When UO₃ (P6₃/mmc) is calculated with DFT (r2SCAN), the least direct gap in r2SCAN, from whose bands the model starts is 2.22 eV. In the lab, UO3 (P21) shows a band gap of 2.17 eV (experimental value quoted from Idriss). We ran r²SCAN+rVV10 on Sr6N3HI2 (P-3m1) and found that its volume is 24.2 Å³/atom. When Mg₃Co(CN)₃ (P6₃/m) is calculated with DFT (r2SCAN), the formation energy is -0.17 eV/atom. We ran DFT (r2SCAN) on NbPd2Pt (I4/mmm) and found that its calculated band gap is 0.00 eV. We ran DFT (r2SCAN) on TiRe₂ (P-3m1) and found that its volume is 14.9 Å³/atom. When Ba₂PdO₃ (Immm) is calculated with DFT (r2SCAN), the volume is 17.5 Å³/atom. Measurements on it find a volume of 17.39 Å³/atom (diffraction). We ran DFT (r2SCAN) on NaGaAs (P4/nmm) and found that its formation energy is -0.34 eV/atom. We ran DFT (r2SCAN) on NiAs-type NiSb and found that its density is 8.75 g/cm³, its cohesive energy is 3.85 eV/atom and its states at Fermi level is 0.43 per eV per atom. As measured, it has a density of 8.42 g/cm³ (breithauptite, natural mineral, minor Co and As). When delafossite CuGaO₂ is calculated with DFT (r2SCAN), the hole mass in the heaviest direction is 4.29 mₑ, the holes' distance to the next band at their edge is 1.00 eV, the electrons' least distance to the next band, among the states near their edge is 4.00 eV and the holes' least distance to the next band, among the states near their edge is 0.71 eV. We ran r²SCAN+rVV10 on YInP2 (P3m1) and found that its volume is 24.7 Å³/atom. When Y₂S₃ (R-3c) is calculated with PBEsol, quasi-harmonic to first order, the mean linear thermal expansion at 300 K by PBEsol is 5.9 10⁻⁶/K, the mean linear thermal expansion from 300 to 1000 K by PBEsol is 6.4 10⁻⁶/K and the mean Grüneisen parameter at 300 K by PBEsol is 0.84. We ran r²SCAN+rVV10 on Sr2GeSe4 (Ama2) and found that its density is 4.66 g/cm³, its energy above competing phases is -12 meV/atom and its cohesive energy is 4.19 eV/atom. In experiments on it, the density is 4.66 g/cm³ (orthorhombic, calculated from lattice parameters). We ran DFT (r2SCAN) on NbO (Fm-3m) and found that its formation energy is -1.41 eV/atom. In the lab, NbO (Pm-3m) shows a formation enthalpy of -406.95 kJ/mol, or -2.1089 eV/atom. We ran hybrid DFT (HSE06) on NaBeP (P4/nmm) and found that its magnetic moment is 0.00 μB/atom. When SmOI (R-3m) is calculated with hybrid DFT (HSE06) (remark: 4f levels left out), the calculated band gap is 3.11 eV. When YAl3O6 (C2/m) (temperature: 600) is calculated with Boltzmann equation in PET-MAD (on a structure that the potential relaxed and DFT didn't), the mean lattice thermal conductivity at 600 K by the Boltzmann equation in a learned potential is 6.20 W/(m K), the lattice thermal conductivity in its best direction at 600 K by the Boltzmann equation in a learned potential is 7.10 W/(m K), the lattice thermal conductivity in its worst direction at 600 K by the Boltzmann equation in a learned potential is 4.80 W/(m K), the ratio of the best direction's lattice thermal conductivity to the worst's at 600 K by the Boltzmann equation in a learned potential is 1.47, the mean lattice thermal conductivity with one isotope of each element at 600 K by the Boltzmann equation in a learned potential is 6.20 W/(m K) and the mean width of the phonons, as a share of their frequency, at 600 K by the Boltzmann equation in a learned potential is 3.4 %.